* GeP (space group C2/m), sheet, 3 layers: HSE06@PBE calculated direct gap Eg,dir 1.282 eV [measured: bulk GeP (C2/m): band gap = 0.9 eV]
* PtNiGe (100) surface (space group Pmmn, #59), 4.2 Å thin film: r²SCAN (remark: doubtful) density of states N(E) averaged over approximately EF ± 0.2 eV 0.551 states/eV per atom
* SiGe3N4O2 (space group P1): PBE formation energy -0.74 eV per atom
* ordered Al0.5Ga0.5Cl3, 2D sheet: PBEsol conduction band minimum below the vacuum level 3.92 eV
* InAl2N3 (space group P3m1), neutral Al vacancy (site 4 of 4), 48-atom cell: r²SCAN (remark: doubtful: the moment doesn't fit the electron count, so bands are partly filled on this k-mesh) total magnetic moment per cell 2.281 μ_B, maximum atom-resolved spin moment 0.439 μ_B
* ordered Mg0.5Cd0.25Zn0.25O (space group P3m1, #156): LDA a-axis lattice constant 3.282 Å, lattice parameter c 10.62 Å
* Nb4CN (010) surface (space group P21/m, #11), 6.2 Å thin film: r²SCAN+rVV10 (remark: doubtful: it includes the strain energy of another functional's geometry) γ_surf 3.30 J m⁻²
* ordered Cs0.5K0.5HF2 (space group I422, #97): PBE hole effective mass (harmonic mean over directions) 2.328 m₀
* GeSb2SeTe3, neutral Se vacancy in a sheet, 28-atom cell: PBEsol (remark: doubtful) conduction band minimum below the vacuum level 4.09 eV
* BiSbSeTe2 (space group Pm, #6), 2D sheet, number of layers: 2: LDA (remark: doubtful) IP 5.70 eV
* HgI2-type zinc dichloride, Ga_Zn defect, 1 of 8 replaced: PBE+D3 (remark: doubtful: it includes the strain energy of another functional's geometry) substitution energy 1.20 eV
* AgGaNBr (space group R3m, #160): PBEsol formation energy -0.21 eV per atom
* Ge2CO2 (space group I-4m2, #119), 2D sheet, number of layers: 2: SCAN (remark: doubtful) hole effective mass (harmonic mean over directions) 0.553 m₀
* Sn2HfGeN4 (space group Cm, #8), substitutional vanadium impurity at the Ge site, 1 of 4 replaced: PBE total magnetic moment per cell 1 μ_B, maximum atom-resolved spin moment 0.570 μ_B
* ordered W0.75Mo0.25SeTe (space group P3m1, #156), neutral V_Te defect (site 4 of 4), pure-element reservoirs, 36-atom supercell: MACE-MPA-0 (machine-learned potential) (remark: doubtful: it includes the strain energy of another functional's geometry) formation enthalpy 1.74 eV
* BaSr2Ti3O9 (space group P-3m1, #164): PBE formation energy -3.14 eV per atom
* HfTeS2 (space group P21/m, #11), 2D sheet, number of layers: 2: RPBE density of states N(E) averaged over approximately EF ± 0.2 eV 0.133 states/eV per atom
* CdI2-type tin(IV) selenide, 2D sheet, number of layers: 2: r²SCAN+D3(BJ) cleavage energy Ecl 0.30 J m⁻²
* ordered Sn0.2Si0.3Ge0.5 (space group P3m1, #156): PBE formation energy 0.09 eV per atom
* ordered Hf0.5Ti0.5Si3O8 (space group C2, #5): r²SCAN (remark: doubtful) hole effective mass (harmonic mean over directions) 1.905 m₀
* ordered Hf0.5Ti0.5O2 (001) surface (space group P2/c, #13), 7.6 Å thin film: PBEsol calculated Eg 2.38 eV [measured: Hf0.5Ti0.5O2 (orthorhombic, Pbcn): optical gap = 3.42 eV (film, as deposited, indirect allowed transition, XPS Hf:Ti 0.48:0.52, optical absorption)]
* bcc Fe (space group Im-3m): LDA net spin moment 2.18 μB/atom [measured: saturation moment per atom = 2.2 μB (bcc, 0 K)]
* NbP (space group I41md), (110) surface, 4.7 Å film: PBE (remark: doubtful: it includes the strain energy of another functional's geometry) γ_surf 1.97 J m⁻²
* Zr2Co2In (100) surface (space group P4/mbm, #127), 10.6 Å thin film: PBEsol density of states N(E) averaged over approximately EF ± 0.2 eV 0.787 states/eV per atom
* MgCdZnO3 (space group P3m1, #156), neutral V_O defect (next to 1 Mg and 3 Zn), pure-element reservoirs, 24-atom supercell: rSCAN (remark: doubtful: it includes the strain energy of another functional's geometry) formation enthalpy 5.01 eV
* ordered PtSi0.5Ge0.5 (space group Pmc21, #26): r²SCAN (remark: doubtful: it includes the strain energy of another functional's geometry) formation energy -0.57 eV per atom
* ordered GaSe0.5S0.5, neutral Ga_Se defect in a sheet, calculated in a cell of 36 atoms: PBE maximum atom-resolved spin moment 0.121 μ_B
* ZrNbB4 (space group Immm): PBEsol formation energy -0.95 eV per atom
* CePdBi (space group F-43m, #216): PBE calculated Eg 0.00 eV
* In3PAsSb (010) surface (space group Imm2, #44), 10.9 Å thin film: HSE06 conduction band minimum below the vacuum level 3.84 eV
* wurtzite magnesium telluride: PBEsol mean atomic volume 33.4 Å³/atom [measured: volume = 32.42 Å³/atom (diffraction)]
* CdInAlO4 (space group R3m): WC hole effective mass (harmonic mean over directions) 2.890 m₀